First-principles data

| Crystal | Symmetry | System | Functional | Remark | Result | lab value |
|---|---|---|---|---|---|---|
| O6 Pb2 Sc1 Ta1 | Pmm2 | +2% uniaxial strain parallel to [001] | DFT (PBE) | - | energy relative to the unstrained cell 0.471 meV/atom; uniaxial stress, positive in tension 0.659 GPa | - |
| YLiSi | P-62m | -3.6% biaxial strain in the (0001) plane, other dimensions held | DFT (PBEsol) | - | mean distance to the nearest neighbour 2.709 Å; shortest distance from Si to its first shell of neighbours 2.606 Å; longest distance from Si to its first shell of neighbours 2.902 Å | - |
| Ba2 F3 N3 Ti2 | Cm | - | DFT (PBE) | - | volume 15.2 Å³ per atom | - |
| Mo1 O12 W3 | P4/mmm | - | PET-MAD-S 1.6 (machine-learned potential) | - | shear modulus (Hill average) 116.7 GPa; Young's modulus (Hill average) 297.2 GPa; elastic constant C11 566.5 GPa; elastic constant C12 44.07 GPa; elastic constant C13 44.84 GPa; elastic constant C33 564.9 GPa | - |
| 3C-SiC | F-43m | -1.2% uniaxial strain along [001] | HSE06@PBE | - | theoretical smallest direct gap 5.780 eV | unstrained SiC (cubic, F-43m): smallest direct gap 6.0 eV (300 K) |
| Se1 Te3 Zn4 | Pmm2 | - | PET-OMAD-S+D3(BJ) (machine-learned potential) | - | bulk modulus 57 GPa | - |
| S2 Se4 Zr3 | - | free-standing 2D crystal | DFT (PBEsol) | doubtful | electron affinity 5.18 eV | - |
| Ti1 W1 | P2₁/m | - | DFT-LDA | - | volume 15.4 Å³ per atom | - |
| YSc2N3 | I4/mmm | +2.4% biaxial strain in the (001) plane, other dimensions held | r2SCAN meta-GGA | without LO-TO splitting | highest zone-center phonon 595 cm⁻¹ | - |
| B3 In3 Sc1 | R3m | - | DFT-LDA | - | density of states within about 0.2 eV of the Fermi level 0.399 states/eV per atom | - |
| rock-salt ZrN | Fm-3m | - | DFT-LDA | - | volume 11.6 Å³ per atom | volume 11.99 Å³/atom (diffraction) |
| Ge3 Se2 Sn2 Te3 | I4mm | at 2 gigapascals | DFT-LDA | - | volume 25.3 Å³ per atom | - |
| Hf1 S6 Ta1 V1 | P3m1 | +2% uniaxial strain parallel to [1-100] | PW91 | - | density of states within about 0.2 eV of the Fermi level 0.360 states/eV per atom; spin polarisation near the Fermi level 41.79 %; largest spin moment on one atom 1.104 μB | - |
| Hf5 N8 Si1 | F-43m | - | DFT (PBE) | doubtful | mean electronic relative permittivity 9.444; long-wavelength refractive index (mean over directions) 3.073 | - |
| 2H-CuInO2 | P63/mmc | -1% biaxial strain in the (0001) plane | PET-OMAD-S (machine-learned potential) | - | energy relative to the unstrained cell 1.692 meV/atom; mean in-plane stress, positive in tension -2.002 GPa | - |
| S1 Se1 W1 | - | free-standing 2D crystal, in-plane strain: -1.2%, biaxial | r2SCAN meta-GGA | doubtful | ionization energy 5.93 eV | - |
| Ge1 Si7 Sn2 | Cm | (010) in-plane biaxial strain of -2% | PET-OMat-S (machine-learned potential) | - | energy relative to the unstrained cell 9.387 meV/atom; mean in-plane stress, positive in tension -3.225 GPa | - |
| TaNbC2 | R-3m | +3% biaxial strain in the (0001) plane | DFT (PBE) | - | strain normal to the (0001) plane -2.081 % | - |
| Ni3Co3Al2 | P-6m2 | - | SevenNet-l3i5 (machine-learned potential) | - | shear modulus (Hill average) 53.17 GPa; Young's modulus (Hill average) 145.5 GPa; elastic constant C11 251.7 GPa; elastic constant C12 176.3 GPa; elastic constant C13 120.3 GPa; elastic constant C33 313.9 GPa | - |
| C1 O1 Sc2 | P-6m2 | - | SevenNet-l3i5 (machine-learned potential) | - | formation energy -1.80 eV per atom | - |
| Co2 Fe1 Ni1 | P4/mmm | (100) in-plane biaxial strain of +0.5% | DFT (PBE) | - | density of states within about 0.2 eV of the Fermi level 0.880 states/eV per atom; mean Fermi velocity 3.143 10⁵ m/s; spin polarisation near the Fermi level -59.76 %; largest spin moment on one atom 2.645 μB | - |
| C8 Si1 Sn1 | Cm | - | DFT (PBEsol) | - | density of states within about 0.2 eV of the Fermi level 0.089 states/eV per atom | - |
| Ba₂FeNbO₆ (barium iron niobate) | P4/mmm | - | r2SCAN meta-GGA | doubtful: it includes the strain energy of another functional's geometry | formation energy -2.76 eV per atom | - |
| Sb4 Se1 Te5 | R-3m | biaxially strained by -2.25% in the (001) plane, cell otherwise fixed | PET-OMat-S+D3(BJ) (machine-learned potential) | - | energy relative to the unstrained cell 8.955 meV/atom; mean in-plane stress, positive in tension -2.227 GPa | - |